DFT results

With DFT (r2SCAN), we obtain for Pb2OIF [Cmme] a ΔHf of -1.6 eV atom⁻¹. Calculations on a barium-on-bismuth antisite (Ba_Bi) in rhombohedral TaBiBa2O6 with the study of a defect (r²SCAN, against HSE06's band edges, with one trapped carrier's self-interaction removed) yield a ΔEf of the defect at midgap under optimal growth conditions for its formation of 0.05 eV. Calculations on KCl2F [R3m] with hybrid DFT (HSE06) yield a total magnetic moment per atom of 0.0 Bohr magnetons per atom. With DFT (PBE), we obtain for Tc2CaSi2C [P4/mmm] a ΔHf of -0.3 eV atom⁻¹. Calculations on LaNaS2 [R-3m] with DD-r²SCANH with spin-orbit coupling yield a computed Eg of 4.1 eV. Calculations on Ga3Hf5H [P63/mcm] with a learned potential, at 300 K with vibrations, on a structure that the potential relaxed and DFT didn't yield a V(300 K) from an ML potential including phonons of 17.58 Å³/atom. With r²SCAN+D4, we obtain for AsSI [P21/c] a computed Kane energy at the minimum direct band gap of 0.01 eV. With DFT (r2SCAN), we obtain for ScCuS2 [P3m1] (remark: without LO-TO splitting) a highest-frequency Γ mode without LO–TO splitting of 371 cm-1. With PBEsol, of the electrons alone, at long wavelengths, we obtain for InCdLiS2 [P3m1] a refraction index of 2.496 and an optical birefringence of 0.122. With r²SCAN+rVV10, we obtain for CuAgLu2Te4 [P-4] a total magnetic moment per atom of 0.0 Bohr magnetons per atom. With DFT (PBEsol), we obtain for Ta2BiS4 [R-3m] a ΔHf of -1.0 eV atom⁻¹. When MgDy2Si2 (P4/mbm) is measured, the volume is 21.36 Å³/atom (diffraction). With PBEsol, at 300 K with vibrations, we obtain for MgDy2Si2 [P4/mbm] a mean atomic volume at T = 300 K from the PBEsol functional with lattice vibrations of 21.18 Å³/atom. In experiments on Zr5Ga3 (P63/mcm), the band gap is 0 eV (D8_8 (Mn5Si3 type), a metal, no gap). With DFT (r2SCAN), we obtain for Zr5Ga3 [P63/mcm] a computed Eg of 0.0 eV. Calculations on LiTbW2O8 [P2] with DFT (r2SCAN) yield an atomic volume of 12 Å³/atom. Calculations on SiH [Pnma] with r²SCAN+D4 yield a smallest energy separation to the next band among states near the valence band maximum of 0.00 eV, a smallest principal effective mass of holes of 0.17 m₀, a splitting between the top two valence bands at the VBM of 0.01 eV and a mean conduction-band effective mass parallel to the layers of 0.26 m₀. With DFT (r2SCAN), we obtain for Pr2BaS4 [P2/m] a crystallographic density Dx of 4.05 g/cm3. With DFT (r2SCAN), we obtain for TlF [P4/nmm] an electronic dielectric permittivity εel (r2SCAN meta-GGA) of 4.47. With r²SCAN, from the Fermi surface, we obtain for Bi2BaKO6 [Fm-3m] a mean free-carrier plasma frequency ωpl of 3.93 eV. Measurements on BiNbO4 (phase not stated) find a band gap of 2.6 eV. Calculations on BiNbO4 [Cmc21] with hybrid DFT (HSE06) yield a computed Eg of 3.7 eV. Calculations on HfOF2 [R-3m] with DFT (r2SCAN) yield an ion-clamped dielectric constant of 2.54, a lowest zone-center optical phonon frequency of 59 cm-1 and a frequency of the highest optical mode at the Γ point (LO–TO splitting included) of 788 cm-1. Calculations on GaCaSi [P-6m2] with r²SCAN+rVV10 yield a ΔHf of -0.5 eV atom⁻¹. With LDA against the same mixture, we obtain for PtBi2TeSe4 [P3m1] (compare: mixture) a formation energy with respect to competing phases (LDA) of 38 meV atom⁻¹. Measurements on SnS (Pnma) find a formation enthalpy of -100 kJ/mol (298 K). Calculations on orthorhombic SnS [Pnma] with DFT (r2SCAN) yield a ΔHf of -0.5 eV atom⁻¹. With DFT (r2SCAN), we obtain for AlLa3O6 [Cmc21] a crystallographic density Dx of 5.76 g/cm3, an energy relative to the most stable decomposition products of 22 meV atom⁻¹ and a crystal binding energy relative to isolated atoms of 6.87 eV atom⁻¹.